Computed values

Formula, Symmetry, Case, Method, Remark, Result, observed
Pb2CoZnS4, No. 123, at p = 3 GPa, PET-OMat-S (machine-learned potential), -, V/N 23.9 Å^3/atom, -
Nb3WO8, No. 10, -2% equibiaxial strain in (001), SCAN, -, calculated band gap E_g 0.00 eV, -
tetragonal γ-LiAlO2, -, -, DFT (PBEsol), -, V/N 10.5 Å^3/atom, volume 10.52 Å³/atom (diffraction)
orthorhombic HgO, -, -, PBE+D3(BJ), -, cell parameter a 6.715 Å; mass density 10.69 g/cm^3, "a = 6.612, b = 5.52, c = 3.521 Å (on the paper's own axes), density 11.1 g/cm³ (red, orthorhombic, 298 K)"
Sr2ZrGeO6, Pmm2, -, PBE+D3(BJ), -, V/N 12.8 Å^3/atom, -
Sn2Si3Ge5, Cm, -, DFT (PBEsol), -, V/N 24.0 Å^3/atom, -
HfSnSe4, -, 2D slab, DFT (PBEsol), -, work function φ 5.81 eV, -
beta-InSe, P63/mmc, -3% biaxial strain in the (0001) plane, PBE+D3, -, V/N 29.1 Å^3/atom, -
rock-salt NdS, -, -, DFT (PBE), without LO-TO splitting, top zone-centre optical mode 242 cm^-1, -
Mg2CrSeO8, No. 38, -, DFT (PBEsol), -, E_form -1.86 eV atom⁻¹, -
CuS, No. 131, +2% equibiaxial strain in (001), PBEsol+D3(BJ), -, average DOS within approximately ±0.2 eV of the Fermi level 0.381 states/eV per atom; mean Fermi speed 6.450 10⁵ m/s, -
NaCrNbO5, No. 15, -, r2SCAN meta-GGA, -, magnetic moment 0.25 μB per atom, -
alpha-Sn, -, -, GFN1-xTB (tight binding), -, Voigt–Reuss–Hill shear modulus 17.62 GPa; E_Hill 48.07 GPa; elastic stiffness constant C11 74.48 GPa; elastic stiffness constant C12 50.95 GPa; elastic stiffness constant C44 23.10 GPa; Poisson's ratio (Voigt–Reuss–Hill average) 0.364, "C11 69 GPa (gray tin, 300 K), C12 29 GPa (diamond), C44 36.2 GPa (gray tin, 300 K); Sn (I41/amd): shear modulus 18.4 GPa (cast); Sn (tetragonal, I41/amd): Poisson's ratio 0.33 (298 K); Sn (β, I41/amd): Young's modulus 54 GPa"
Si3CO8, No. 5, -0.75% equibiaxial strain in (001), PBE+D3, -, hole effective mass m_h* harmonically averaged over directions 2.159 m0, -
ZrTi3Si4, No. 6, -, DFT (PBE), -, cell parameter a 5.099 Å; b-axis length 3.689 Å; lattice parameter c 6.675 Å; mass density 4.592 g/cm^3; mean nearest-neighbor separation 2.520 Å; conventional unit cell angle β 90.59 °, -
Zn2STe, R3m, "+1.6% biaxial strain in the (0001) plane, other dimensions held", PBE+D3, doubtful: the gap is so narrow that the bands may be inverted, hole effective mass m_h* harmonically averaged over directions 0.180 m0, -
Ti3SiO8, No. 12, -, DFT (PBEsol), doubtful, conduction-band effective mass 0.91 m0, -
BaSrZr2O6, No. 38, -, MACE-MPA-0+D3(BJ) (machine-learned potential), -, E_form -3.45 eV atom⁻¹, -
HfSe2, -, "2D slab, biaxial strain ε_∥ = -0.8%", DFT (PBEsol), -, CBM depth below vacuum 5.05 eV, -
Pb3Ge3WO12, No. 146, +2% equibiaxial strain in (0001), DFT (PBEsol), -, cell parameter a 11.63 Å; lattice parameter c 8.520 Å; mass density 6.061 g/cm^3; mean nearest-neighbor separation 1.858 Å; smallest first-neighbour distance of lead 2.362 Å; largest Pb–ligand distance in the first coordination shell 2.435 Å, -
W2MoVS8, No. 25, +1.5% equibiaxial strain in (010), PBE+D3(BJ), -, average DOS within approximately ±0.4 eV of the Fermi level 0.234 states/eV per atom; E(ε) − E(0) 6.288 meV/atom; average in-plane stress (tensile positive) 3.965 GPa, -
SrCaO2, No. 187, -, DFT (PBEsol), -, conduction-band effective mass 0.74 m0, -
ZrWMo2N4, P2/m, "+3% uniaxial strain along [010], other dimensions held", r2SCAN meta-GGA, -, mean nearest-neighbor separation 2.200 Å; smallest first-neighbour distance of molybdenum 2.214 Å; largest Mo–ligand distance in the first coordination shell 2.256 Å, -
Cd2Hg2ZnTe5, Imm2, -, PET-OMat-S (machine-learned potential), -, minimum optical phonon frequency ω_min at the Γ point (imaginary modes negative) 22.56 cm^-1, -